| Formula | Space group | System | Functional | Cell volume per atom [Å³/atom] | lab value |
|---|---|---|---|---|---|
| Ba4Co2Ag2CN | I4/mmm, #139 | - | MACE-MPA-0 (machine-learned potential) | 25.1 | - |
| Ba2CuAgO8 | P1, #1 | - | MS0 | 15.4 | - |
| Mg3CdTeS3 | R3m | -0.5% uniaxial strain along [11-20] | DFT-LDA | 25.2 | - |
| rock-salt GaAs | - | - | GFN1-xTB (tight binding) | 19.6 | GaAs (F-43m): volume = 22.59 Å³/atom (diffraction) |
| PtZnSi4N4 | P4_2/mcm, #132 | - | HISS | 29.0 | - |
| TiVWN3 | P-6, #174 | - | MS-B86bl | 9.5 | - |
| TaP | R3m, #160 | - | DFT (r2SCAN) | 15.9 | - |
| AgCu2GaS4 | I-42m, #121 | - | BEEF-vdW | 20.3 | - |
| Au2AgZn | P4/mmm, #123 | pressurized to 4 GPa | WC | 15.8 | - |
| ScCu2Sn3 | P6/mmm, #191 | - | MS-B86bl | 21.6 | - |
| ordered NaSn0.5Ge0.5Br3 | R3, #146 | - | DFT-LDA | 28.8 | - |
| Zr2VFe3 | R-3m, #166 | - | PET-OMat-S (machine-learned potential) | 14.7 | - |
| MoRu2IrAl2 | I4mm, #107 | - | r²SCAN+SOC | 13.7 | - |
| CdI2-type SiS2 | P-3m1, #164 | uniaxially strained by +1% along [11-20] | r²SCAN+rVV10 | 18.4 | unstrained SiS2 (I-42d): volume = 21.34 Å³/atom (diffraction) |
| Te | P3_121, #152 | pressurized to 2 GPa | DFT (r2SCAN) | 32.8 | Te (P3221) at ambient pressure: volume = 33.77 Å³/atom (diffraction) |
| TlInCd2F4Cl2 | I4mm, #107 | pressurized to 4 GPa | DFT (PBEsol) | 19.2 | - |